Computed values

crystal & symmetry & case & method & remark & result & experimental value \\
\hline
ZrTi2TaGe2 & P4mm & - & HISS & - & density of states N(E) averaged over approximately E$_{F}$ ± 0.2 eV 0.485 states/eV per atom & - \\
Ru$_{7}$Co & Fm$\bar{3}$m & - & PBEsol & - & atomic volume 13.0 Å3/atom & - \\
PdTi$_{5}$ & Cmmm & - & optB86b-vdW & doubtful: it includes the strain energy of another functional's geometry & formation enthalpy -0.19 eV atom⁻¹ & - \\
NaCdPO$_{4}$ (sodium cadmium orthophosphate) & I$\bar{4}$ & (100)-plane biaxial strain: +3% & r2SCAN & - & wavenumber of the lowest-lying optical phonon at the Brillouin zone centre (negative if imaginary) 103.1 cm⁻¹; direction-averaged optical dielectric constant 2.442; mean long-wavelength refractive index 1.563 & - \\
SrCa5P3At3 & Cm & at 6 GPa & PBEsol & - & wavenumber of the lowest-lying optical phonon at the Brillouin zone centre (negative if imaginary) 60.70 cm⁻¹; direction-averaged optical dielectric constant 7.327; mean long-wavelength refractive index 2.707 & - \\
Sc$_{2}$Se$_{2}$Te & Immm & - & LDA & - & atomic volume 25.0 Å3/atom & - \\
ordered Ga$_{0.5}$Al$_{0.5}$P$_{0.5}$Sb$_{0.5}$ & Pmm2 & - & LDA & doubtful: the gap is so narrow that the bands may be inverted & hole conductivity effective mass (directional harmonic mean) 0.162 m0 & - \\
monoclinic barium carbonate & P2$_{1}$/m & - & PBEsol & - & atomic volume 15.4 Å3/atom & BaCO3 (Pnma): volume = 15.19 Å³/atom (diffraction) \\
Ba3SrSn2S8 & C2 & - & PBEsol & without LO-TO splitting & highest-frequency Γ mode without LO–TO splitting 345 cm⁻¹ & - \\
half-Heusler IrTaGe & - & (110)-plane biaxial strain: -2% & r2SCAN & - & wavenumber of the lowest-lying optical phonon at the Brillouin zone centre (negative if imaginary) 179.0 cm⁻¹; direction-averaged optical dielectric constant 16.44; mean long-wavelength refractive index 4.054 & - \\
MgTe (magnesium telluride) & R$\bar{3}$m & -1% axial strain in the [11$\bar{2}$0] direction & rVV10 & - & calculated electronic band gap 1.80 eV & unstrained MgTe (phase not stated): band gap = 3.5 eV (approximate value) \\
VLiSe$_{3}$ & Cm & - & r2SCAN+D3(BJ)-ATM & - & hole conductivity effective mass (directional harmonic mean) 1.252 m0 & - \\
ZrAl2Si & I-4m2 & - & PBEsol+SOC & - & atomic volume 16.2 Å3/atom & - \\
HfSnK$_{2}$Te$_{4}$ & P2/m & - & r2SCAN & - & maximum zone-centre phonon frequency ω$_{max}$ of the modelled cell 147.5 cm⁻¹ & - \\
In$_{2}$Al$_{2}$N$_{2}$PAs & Pmm2 & +2% biaxial strain parallel to (100), zero out-of-plane strain & r2SCAN & without LO-TO splitting & highest-frequency Γ mode without LO–TO splitting 519 cm⁻¹ & - \\
Mg2Cd4Te2SSe3 & Cm & on the lattice of Mg2Ge4Te2SSe3 & PBEsol & - & density of states N(E) averaged over approximately E$_{F}$ ± 0.4 eV 0.160 states/eV per atom & - \\
ordered Mg$_{0.8}$Zn$_{0.2}$Se & R3m & - & SevenNet-l3i5 (machine-learned potential) & - & formation enthalpy -1.13 eV atom⁻¹ & - \\
AlSiTe$_{3}$ & C2/m & +1.5% biaxial strain parallel to (001), zero out-of-plane strain & rVV10 & - & wavenumber of the lowest-lying optical phonon at the Brillouin zone centre (negative if imaginary) 57.95 cm⁻¹ & - \\
Sn$_{7}$Se$_{5}$Te$_{2}$ & R$\bar{3}$m & [11$\bar{2}$0], [0001] shear strain component = +4.5% & SevenNet-0 (machine-learned potential) & without LO-TO splitting & highest-frequency Γ mode without LO–TO splitting 158 cm⁻¹ & - \\
PtTiS$_{2}$Se$_{2}$ & P$\bar{3}$m1 & - & LDA (VWN) & - & density of states N(E) averaged over approximately E$_{F}$ ± 0.2 eV 0.349 states/eV per atom & - \\
Al$_{3}$CuIr$_{2}$Y$_{3}$ & P$\bar{6}$2m & in the unit cell of Y$_{3}$Ni$_{2}$CuAl$_{3}$ & r2SCAN+rVV10 & - & density of states N(E) averaged over approximately E$_{F}$ ± 0.2 eV 0.484 states/eV per atom & - \\
Ta4WN5 & P-6m2 & - & vdW-DF-cx & doubtful: it includes the strain energy of another functional's geometry & formation enthalpy -1.39 eV atom⁻¹ & - \\
MoCdSrBaO$_{6}$ & F$\bar{4}$3m & in the unit cell of BaSrZnMoO$_{6}$ & PBEsol & - & calculated electronic band gap 1.95 eV & - \\
RhCoZr$_{2}$ & P4/mmm & - & HSE06 & without LO-TO splitting & highest-frequency Γ mode without LO–TO splitting 239 cm⁻¹ & - \\
ordered TiIn$_{0.2}$Al$_{0.8}$ & P4/mmm & - & r2SCAN & - & atomic volume 16.6 Å3/atom & - \\
In$_{3}$ZnPTe$_{4}$ & P1 & - & LDA & doubtful: it includes the strain energy of another functional's geometry & formation enthalpy -0.31 eV atom⁻¹ & - \\
P (elemental phosphorus) & R$\bar{3}$m & at 4 GPa & HSE06+D3 & - & atomic volume 20.2 Å3/atom & P (Cmce) at ambient pressure: volume = 19.03 Å³/atom (293 K, diffraction) \\
AlBAsSb & R3m & - & OFR2 & - & density of states N(E) averaged over approximately E$_{F}$ ± 0.2 eV 0.171 states/eV per atom; average Fermi velocity 3.881 10⁵ m/s & - \\
BiIn$_{2}$P & P$\bar{4}$m2 & - & PET-OMat-S (machine-learned potential) & - & formation energy referenced to the F$\bar{4}$3m phases of InP and InBi 67.13 meV atom⁻¹ & - \\
ZnPbSeTe & Cc & - & AK13 & - & hole conductivity effective mass (directional harmonic mean) 0.489 m0 & - \\
A15 Mo3Al & Pm-3n & - & r2SCAN & - & formation enthalpy -0.26 eV atom⁻¹ & - \\
Al$_{3}$GaN$_{3}$As & Pm & - & PBEsol & without LO-TO splitting & highest-frequency Γ mode without LO–TO splitting 684 cm⁻¹ & - \\